DFT results

According to r²SCAN, tetragonal Y4RuIn3 (#123) has a volume of 25 Å³ per atom.
At the r²SCAN level, tetragonal LaCo2B2 (#139) shows a volume of 13 Å³ per atom.
According to r²SCAN, xenotime-type scandium(III) phosphate has a volume of 10 Å³ per atom. Experimentally, ScPO4 (I41/amd) has a volume of 10.43 Å³/atom (diffraction).
According to r²SCAN, DyCo3Si2 (Imma) has a volume of 13 Å³ per atom.